DFT results

compound, space group, method, volume [Å³ per atom], experiment
ScOs3B4, Pmmn, DFT (r2SCAN), 11, ScOs3B4 (Cmcm): volume 10.68 Å³/atom (diffraction)
wurtzite zinc monoselenide, P63mc, DFT (r2SCAN), 23, volume 22.39 Å³/atom (diffraction)